Computed values

Pd2Cu5 [C2/c]; r2SCAN; unit-cell parameter a 11.66 Å; cell parameter along the b axis 4.450 Å; c-axis lattice parameter 6.799 Å; ρ 10.00 g/cm³; average distance from each atom to its closest neighbor 2.540 Å; cell angle beta (conventional cell) 92.99 deg
CsKCu2C4 [P4/mmm], (001) plane strained biaxially by +1%; HSE06; unit-cell parameter a 4.685 Å; c-axis lattice parameter 19.82 Å; ρ 2.651 g/cm³; average distance from each atom to its closest neighbor 1.928 Å; minimum first-shell coordination distance d_min of Cs 3.369 Å; maximum first-shell bond length around cesium 3.371 Å
nickel titanium trioxide (NiTiO3) [R32]; r2SCAN (remark: not the ground state); unit-cell parameter a 5.003 Å; c-axis lattice parameter 27.64 Å; ρ 5.141 g/cm³; average distance from each atom to its closest neighbor 1.955 Å; minimum first-shell coordination distance d_min of O 1.932 Å; maximum first-shell bond length around oxygen 2.135 Å [observed: NiTiO3 (R-3): density = 5.08 g/cm³]
manganese disulphide (MnS2) [R-3m]; rev-vdW-DF2; unit-cell parameter a 3.301 Å; c-axis lattice parameter 33.04 Å; ρ 3.803 g/cm³; average distance from each atom to its closest neighbor 2.321 Å [observed: MnS2 (hauerite, Pa-3): density = 3.46 g/cm³ (specific gravity)]
Cs2RuCl2Br4 [I4/mmm]; r2SCAN; unit-cell parameter a 7.611 Å; c-axis lattice parameter 10.46 Å; ρ 4.152 g/cm³; average distance from each atom to its closest neighbor 2.726 Å
3R-niobium(IV) sulfide, [11-20] axis strained uniaxially by +3%; r2SCAN+D3(BJ); unit-cell parameter a 3.326 Å; c-axis lattice parameter 18.10 Å; ρ 4.424 g/cm³; average distance from each atom to its closest neighbor 2.465 Å; minimum first-shell coordination distance d_min of S 2.464 Å; maximum first-shell bond length around sulfur 2.488 Å [observed: unstrained NbS2 (3R, R3m): a = 3.33, c = 17.81 Å; unstrained NbS2 (rhombohedral, R3m): density = 4.4 g/cm³ (298 K)]
A-type Y2O3 [P-3m1]; HSE06; unit-cell parameter a 3.644 Å; c-axis lattice parameter 5.840 Å; ρ 5.583 g/cm³; average distance from each atom to its closest neighbor 2.263 Å; minimum first-shell coordination distance d_min of O 2.189 Å; maximum first-shell bond length around oxygen 2.560 Å [observed: Y2O3 (cubic, Mn2O3 type, Ia-3): density = 5.01 g/cm³ (X-ray cell dimensions)]
BaCaNH [P63mc]; r2SCAN; unit-cell parameter a 4.302 Å; c-axis lattice parameter 9.657 Å; ρ 4.130 g/cm³; average distance from each atom to its closest neighbor 2.421 Å
SrCaN4 [C2], at p = 2 GPa; r2SCAN; unit-cell parameter a 6.392 Å; cell parameter along the b axis 3.997 Å; c-axis lattice parameter 6.613 Å; ρ 3.722 g/cm³; average distance from each atom to its closest neighbor 1.611 Å; minimum first-shell coordination distance d_min of N 1.235 Å
TiNi3 [Pmmn], at p = 10 GPa; r2SCAN; unit-cell parameter a 4.015 Å; cell parameter along the b axis 4.982 Å; c-axis lattice parameter 4.396 Å; ρ 8.457 g/cm³; average distance from each atom to its closest neighbor 2.459 Å; minimum first-shell coordination distance d_min of Ti 2.494 Å
C8H8N2O2 [C2/c], at p = 3 GPa; HSE06+D3; unit-cell parameter a 9.343 Å; cell parameter along the b axis 10.43 Å; c-axis lattice parameter 7.427 Å; ρ 1.705 g/cm³; average distance from each atom to its closest neighbor 1.113 Å [observed: C8H8N2O2 (C2/c): a = 10.186, b = 11.051, c = 7.654 Å (133 K, on the paper's own axes)]
TaMo3S7Se [P3m1]; r2SCAN+D3(BJ); unit-cell parameter a 3.224 Å; c-axis lattice parameter 24.77 Å; ρ 5.750 g/cm³; average distance from each atom to its closest neighbor 2.428 Å
Ti2WMn3 [P4/mmm]; r2SCAN; unit-cell parameter a 2.972 Å; c-axis lattice parameter 8.956 Å; ρ 9.325 g/cm³; average distance from each atom to its closest neighbor 2.566 Å
Mg2AlSbN4 [Pmn21], [001] axis strained uniaxially by +1.5%; HSE06; unit-cell parameter a 6.467 Å; cell parameter along the b axis 5.815 Å; c-axis lattice parameter 5.355 Å; ρ 4.179 g/cm³; average distance from each atom to its closest neighbor 1.951 Å; minimum first-shell coordination distance d_min of Mg 2.063 Å
Ag4Cd4Bi [I4/mmm]; r2SCAN; unit-cell parameter a 9.382 Å; c-axis lattice parameter 4.163 Å; ρ 9.880 g/cm³; average distance from each atom to its closest neighbor 2.968 Å
NaLi2IrH6 [P-3m1]; HSE06; unit-cell parameter a 4.814 Å; c-axis lattice parameter 5.801 Å; ρ 3.353 g/cm³; average distance from each atom to its closest neighbor 1.787 Å